Benchmark for HgCoC4N4S4 (I-4)

Lattice constant a. Calculations give 11.1 Å with r2SCAN meta-GGA. Experiment gives 11.109 Å (X-ray diffraction).

Lattice constant c. Calculations give 4.588 Å with r2SCAN meta-GGA. Experiment gives 4.382 Å (tetragonal).